DFT results

Ag₆CuVF₁₂ (space group No. 148) by PBE+U -> energy of formation -1.8 eV/atom
yttrium tantalate (space group No. 65) by SevenNet-l3i5 (machine-learned potential) (remark: without LO-TO splitting) -> top optical phonon 778 cm-1; vs measured: YTaO4 (C2/c): highest zone-centre phonon = 825 cm⁻¹ (powder, Raman at room temperature)
SnSiO4 (space group P2), +2.4% biaxial strain in the (100) plane by rigid-ion Morse (force field) -> volume 15 Å³/atom
RuCoSi₄ (space group No. 123) by PBE -> volume 14 Å³/atom
Zn₃AsSb (space group No. 221) by r2SCAN (remark: doubtful) -> density of states within about 0.2 eV of the Fermi level 0.803 states/eV per atom
CSi5 (space group I-4m2), +0.75% shear strain between [100] and [001] by GFN1-xTB (tight binding) -> calculated band gap 0.0 eV
ScY2N3 (space group P-3m1) by MACE-MPA-0 (machine-learned potential) -> lowest optical phonon at the zone centre (negative if imaginary) 127.1 cm⁻¹
Ag₂In₃ (space group No. 12), at 0.5 GPa by PBEsol (remark: doubtful: the k-mesh, or the interpolation on it, may be too coarse) -> density of states within about 0.2 eV of the Fermi level 0.359 states/eV per atom
CdZnGa4O8 (space group F-43m), -3.6% biaxial strain in the (110) plane by PBEsol -> energy relative to the unstrained cell 26.77 meV/atom, mean in-plane stress, positive in tension -10.61 GPa
Ba₄Zn₂AsPBi₂ (space group No. 8), +3% biaxial strain in the (001) plane by HSE06@PBE -> calculated band gap 0.8 eV
MnFeP2O6, sheet by optB86b-vdW (remark: doubtful: the smearing may have much effect on the result) -> density of states within about 0.2 eV of the Fermi level 0.582 states/eV per atom, spin polarisation near the Fermi level -68.25 %, largest spin moment on one atom 4.450 μB
Ti₂WMoS₈ (space group No. 156) by LAK -> calculated band gap 0.0 eV
K2CuNbO4 (space group P-6m2) by MACE-MPA-0 (machine-learned potential) -> energy of formation -1.7 eV/atom
InGaPAs (space group No. 25) by PET-MAD-S 1.6 (machine-learned potential) -> volume 24 Å³/atom
In₃GaSbAs₃ (space group No. 6), -1.5% biaxial strain in the (001) plane by PET-OMat-S (machine-learned potential) -> volume 29 Å³/atom
3R-copper(I) aluminate, +0.8% biaxial strain in the (0001) plane by WC -> energy relative to the unstrained cell 1.260 meV/atom, mean in-plane stress, positive in tension 2.716 GPa